Ba2TaNb4O9 in P4/mmm was studied in r2SCAN, from the Fermi surface, where its average Drude plasma frequency equals 3.06 eV.
Within r2SCAN+rVV10, from the Fermi surface, InCaP in P4/nmm, tetragonal is found to have an average Drude plasma frequency of 3.58 eV.
Within r2SCAN, from the Fermi surface, CaIrB in Pnma is found to have an average Drude plasma frequency of 3.63 eV.
Hf2Zr2C3O in R-3m was studied in r2SCAN, from the Fermi surface, where its average Drude plasma frequency equals 4.52 eV.
Within r2SCAN, from the Fermi surface, Sc₂Li₃ in I4/mmm, tetragonal is found to have an average Drude plasma frequency of 2.72 eV.
cubic VN was studied in r2SCAN, from the Fermi surface, where its average Drude plasma frequency equals 5.29 eV. Experiment gives VN (Fm-3m) a plasma energy of 8.04 eV (film, 295 K, Drude-Lorentz fit to published optical spectra).
Within r2SCAN+rVV10, from the Fermi surface, In₄Mo in Im3̄m, cubic is found to have an average Drude plasma frequency of 1.21 eV.
Nb₅Ba₂O₉ in P4/mmm, tetragonal was studied in r2SCAN, from the Fermi surface, where its average Drude plasma frequency equals 3.05 eV.
shandite Sn₂Co₃S₂ was studied in r2SCAN, from the Fermi surface, where its average Drude plasma frequency equals 1.32 eV.
Within r2SCAN+rVV10, from the Fermi surface, Cu₂RhZr in I4/mmm, tetragonal is found to have an average Drude plasma frequency of 4.74 eV.
Zn₃Sc₂ in Cmcm, orthorhombic was studied in r2SCAN, from the Fermi surface, where its average Drude plasma frequency equals 3.80 eV.
Al₃Nb in Pm3̄m, cubic was studied in r2SCAN, from the Fermi surface, where its average Drude plasma frequency equals 5.74 eV.
Bi₂O₅B in Cmc2₁, orthorhombic was studied in r2SCAN+rVV10, from the Fermi surface, where its average Drude plasma frequency equals 2.24 eV.
Ca4Cu3Ga in Pmm2 was studied in r2SCAN+rVV10, from the Fermi surface, where its average Drude plasma frequency equals 3.81 eV.
Within PBEsol, from the Fermi surface, Al₃AuTa₂ in P6₃/mmc, hexagonal is found to have an average Drude plasma frequency of 2.63 eV.
Within r2SCAN, from the Fermi surface, Ba₂S in P4/nmm, tetragonal is found to have an average Drude plasma frequency of 2.07 eV.
Rh₃Ti₄ in I4/mmm, tetragonal was studied in r2SCAN, from the Fermi surface, where its average Drude plasma frequency equals 4.08 eV.
Rb₅Sb₂As₂ in C2/m, monoclinic was studied in r2SCAN, from the Fermi surface, where its average Drude plasma frequency equals 1.06 eV.
Ni₃Nb₄ in P6/mmm, hexagonal was studied in r2SCAN, from the Fermi surface, where its average Drude plasma frequency equals 4.40 eV.
OsCa₄N₄ in P1̄, triclinic was studied in r2SCAN, from the Fermi surface, where its average Drude plasma frequency equals 0.36 eV.
Within r2SCAN+rVV10, from the Fermi surface, Zr₄GaSe₈ in F4̄3m, cubic is found to have an average Drude plasma frequency of 1.79 eV.
Within r2SCAN, from the Fermi surface, LaPtSi2 in Cmcm is found to have an average Drude plasma frequency of 4.40 eV.
YRuCu in Pnma was studied in r2SCAN, from the Fermi surface, where its average Drude plasma frequency equals 1.63 eV.
TlSc₃B in Pm3̄m, cubic was studied in r2SCAN, from the Fermi surface, where its average Drude plasma frequency equals 2.89 eV.